First-principles data

Crystal	Symmetry	System	Theory	Remark	Result	observed
RbEu₂F₅	I4/mcm	-	DFT-PBE	-	largest atomic magnetic moment 6.68 Bohr magnetons; magnetization 1.05 T; Fermi-level spin polarization magnitude 96 %; energy of the lowest non-ferromagnetic order relative to the ferromagnetic state 0.0 meV per magnetic atom	-
monoclinic NaSbS2	C2/c	-	DFT-PBE	-	heat of formation -0.69 eV atom⁻¹	-
Mg4Co2PtO8	I4/mmm	-	r2SCAN+U	-	energy of the lowest non-ferromagnetic order relative to the ferromagnetic state -82 meV per magnetic atom	-
BaCo₂Zn₂B	P4/mmm	-	DFT (r2SCAN)	-	bulk modulus K 76 GPa	-
AgHgSBr	Pmc2₁	start: r²SCAN	G0W0@r2SCAN	-	lowest direct E_g^QP (G0W0 from r2SCAN) 3.00 eV; minimum direct gap minus fundamental gap from G0W0 on top of r2SCAN 0.14 eV	-
LaTe₂	P4/nmm	-	DFT (r2SCAN)	-	heat of formation -1.62 eV atom⁻¹	-
Al₃CrO₆	R32	-	DFT-PBE	-	heat of formation -2.71 eV atom⁻¹	-
Mn₂Fe₂SiP	Pm	-	DFT (r2SCAN)	-	largest atomic magnetic moment 3.12 Bohr magnetons; magnetization 1.53 T; Fermi-level spin polarization magnitude 46 %; energy of the lowest non-ferromagnetic order relative to the ferromagnetic state 65 meV per magnetic atom	-
Na2MnP	P4/nmm	-	DFT (r2SCAN)	-	D_calc 2.39 g cm⁻³; decomposition energy (negative if stable) 43 meV per atom; cohesive energy per atom 2.68 eV atom⁻¹; density of states at the Fermi energy 0.16 per eV per atom	-
Cs₂HBr	P4/mmm	-	G0W0@r2SCAN	-	calculated E_g,dir − E_g (G0W0, no excitonic effects) 0.41 eV	-
ZnGaAsTe	R3m	-	r2SCAN+rVV10	-	volume per atom 25.2 A^3/atom	-
(PH₃S)(PH₃Se)	P2₁	-	r2SCAN+D4	-	magnetic moment 0.00 μB/atom	-
LiCo₂CrS₄	R3̄m	-	DFT (r2SCAN)	-	magnetic moment 0.00 μB/atom	-
PdAl₂Cl₈	P2₁/c	-	r2SCAN+rVV10	-	volume per atom 26.7 A^3/atom	volume = 28.45 Å³/atom (diffraction)
Na3Cu8Se8	P4/mmm	temperature: 800	PET-MAD	-	mean α_L (300–800 K) from uMLIP molecular dynamics 30.3 10⁻⁶/K	-
Rb₂CuMgF₆	Pmmm	-	a test of r2SCAN's magnetic order (no splitting calculated)	-	mean altermagnetic spin-splitting energy calculated with the HSE06 hybrid functional 0.000 eV	-
Y₃Zn	Pm3̄m	(111) surface	DFT (r2SCAN)	perhaps lowered by a distortion	E_surf 0.90 J/m²	-
UPt	Cmcm	-	DFT (r2SCAN)	-	largest atomic magnetic moment 2.29 Bohr magnetons; magnetization 0.00 T; Fermi-level spin polarization magnitude 0.0 %; energy of the lowest non-ferromagnetic order relative to the ferromagnetic state -13.4 meV per magnetic atom	saturation moment per atom = 0.113 μB (CrB type)
CaCuAs	P6₃/mmc	-	DFT (r2SCAN)	-	heat of formation -0.95 eV atom⁻¹	-
ReTcTe₄	P1̄	-	r2SCAN+rVV10	-	D_calc 8.51 g cm⁻³; cohesive energy per atom 4.32 eV atom⁻¹	-
HoScO₂Br₂	P2/c	-	r2SCAN+rVV10	4f moments left out	magnetic moment 0.00 μB/atom	-
ThMnCo₄	P6̄m2	double counting: fixed, kelvin: 600	PBEsol+DMFT at 600 K with a fixed double counting, paramagnetic	-	paramagnetic DMFT band gap 0.0 eV; max. long-lived local moment m_z (DMFT, PM phase) 3.0 Bohr magnetons; largest DMFT instantaneous on-site magnetic moment (z component) 3.27 Bohr magnetons	-
NaAg₂PO₄	I4̄2m	-	hybrid DFT (HSE06)	-	calculated band gap 1.91 eV	-
Bi₂Sn₅I₁₀	R3̄m	-	hybrid DFT (HSE06)	-	calculated band gap 0.59 eV	-